Simulation summary

- (010) ordered Sn₀.₅Ge₀.₅Te surface in Cm, 4.3 Å slab: GGA-PBEsol electron affinity 3.96 eV
- ordered In₀.₅Al₀.₅Sb in I-42d, neutral antisite aluminum on the antimony sublattice (Al_Sb), supercell size: 32 atoms: GGA-PBEsol mean outward shift of the defect site's first shell of neighbours -0.085 Å, largest shift of a host atom 0.170 Å
- C₃Ge₂Si₅ in C2: GGA-PBEsol transverse speed of sound in a polycrystal 5.260 km/s, elastic Debye temperature 719.4 K
- ordered K₂Se₂.₅S₀.₅ in Cm: GGA-PBEsol (remark: doubtful) mean electronic relative permittivity 6.914, long-wavelength refractive index (mean over directions) 2.629
- Fe-Pt-Ni compound FePtNi₂ in Pmmm, (110) face, 8.4 Å slab: r²SCAN work function 5.11 eV
- InAlP2 in P3m1, (11-20) surface, 10.0 Å film: LDA theoretical band gap 1.40 eV [experiment: Al0.5In0.5P (alloy, F-43m): smallest direct gap 2.69 eV (film, 5 K)]
- Ti-Nb-Ru compound TiNbRu₂ in P4/mmm, (110) face, 6.5 Å slab: GGA-PBE work function 4.16 eV
- cerium nickel germanide CeNi₂Ge₂ in I4/mmm, (100) face, 8.2 Å slab: GGA-PBEsol mean distance to the nearest neighbour 2.434 Å, distance between the film's outermost nuclei 6.599 Å, shortest distance between two atoms 2.323 Å